First-principles data

1. Na2SnMn3O8 in #36: DFT-r2SCAN net magnetic moment 0.79 μB per atom
2. Co2SiO5 in #36: DFT-r2SCAN net magnetic moment 0.00 μB per atom
3. Hf3V2N5 in #166, at the lattice parameters of Hf3Ti2N5: DFT-PBE net magnetic moment 0.13 μB per atom
4. Fe5Co2MnPtNi in #6: DFT-PBEsol net magnetic moment 1.99 μB per atom
5. PtFe3 in #123, at the lattice parameters of MnFe3: revPBE net magnetic moment 1.92 μB per atom [experimental value: unstrained PtFe3 (Cu3Au (L1_2) type, ordered, Pm-3m): saturation moment per atom = 2.2 μB (extrapolated to 0 K, magnetization)]
6. TiFeTe4 in #10: BLYP (remark: not the ground state) net magnetic moment 0.14 μB per atom
7. Ni3Pt in #225: revPBE net magnetic moment 0.53 μB per atom [experimental value: Ni0.75Pt0.25 (alloy): saturation moment per atom = 0.44 μB]
8. CdMnS2 in #156, at the lattice parameters of CdMnSe2: DFT-PBE net magnetic moment 1.25 μB per atom
9. CoBr2, sheet, on the lattice of CoCl2: DFT-PBE net magnetic moment 0.99 μB per atom
10. PdFe2 in P-3m1: DFT-PBEsol net magnetic moment 1.93 μB per atom
11. Mn3Ni3Sn2 in Pm, -2.4% uniaxial strain along [100]: DFT-PBE net magnetic moment 0.55 μB per atom [experimental value: unstrained Ni1.5Mn1.5Sn (alloy, Fm-3m): saturation moment per atom = 1 μB (3 K, SQUID M(H) extrapolated from 7 T to zero field)]
12. Mn2VSbTe5, 2D sheet: DFT-PBE net magnetic moment 1.26 μB per atom
13. nickel (Ni): DFT-PBEsol net magnetic moment 0.65 μB per atom [experimental value: saturation moment per atom = 0.62 μB (ground state)]
14. Li5VSi2O8 in #5: DFT-r2SCAN net magnetic moment 0.12 μB per atom
15. Sc2Os2O7 in #227: DFT-PBEsol net magnetic moment 0.10 μB per atom
16. LaYCo2O6 in #164: DFT-PBEsol (remark: not the ground state) net magnetic moment 0.44 μB per atom
17. CsTiBr3 in #194, +2% biaxial strain parallel to (0001): PW91 (remark: doubtful: the k-mesh, or the interpolation on it, may be too coarse) net magnetic moment 0.28 μB per atom
18. VMn2AlO6 in #146: DFT-HSE06 (remark: not the ground state) net magnetic moment 1.00 μB per atom
19. Ti2Zn3Sb4 in #215, pressurized to 1 GPa: DFT (LDA) net magnetic moment 0.19 μB per atom
20. TiCo in #221, +1.5% biaxial strain parallel to (001): DFT-PBEsol (remark: doubtful) net magnetic moment 0.34 μB per atom
21. ZrFe6Al6 in #71: DFT-PBE net magnetic moment 0.76 μB per atom
22. LaRu3Pb2 in #191, pressurized to 3 GPa: DFT-PBE net magnetic moment 0.12 μB per atom
23. CdCoO2 in P4/mmm: DFT-PBEsol (remark: not the ground state) net magnetic moment 0.75 μB per atom
24. rhenium ditelluride (ReTe2), 2D sheet, at the lattice parameters of WTe2: revPBE net magnetic moment 0.26 μB per atom
25. Ca2VGe2O8 in P4bm: PBE+U net magnetic moment 0.08 μB per atom
26. Hf6Mn16Ge7 in Fm-3m: DFT-PBE net magnetic moment 0.49 μB per atom
27. FeNi in R-3m: DFT-PBEsol net magnetic moment 1.54 μB per atom [experimental value: FeNi (alloy, Fm-3m): saturation moment per atom = 1.64 μB (magnetic induction)]
28. GdYN2 in #187, pressurized to 15 GPa: DFT-PBEsol net magnetic moment 1.75 μB per atom
29. N-melilite Gd2Si3N4O3: PBE+U net magnetic moment 1.17 μB per atom
30. Fe5Co2PdNi2 in #123, +1.5% [001] uniaxial strain: vdW-DF-C09 net magnetic moment 1.90 μB per atom
31. Ru2RhCo in #25: vdW-DF-C09 net magnetic moment 0.00 μB per atom
32. MnFe2Co in #71: DFT-PBEsol net magnetic moment 1.95 μB per atom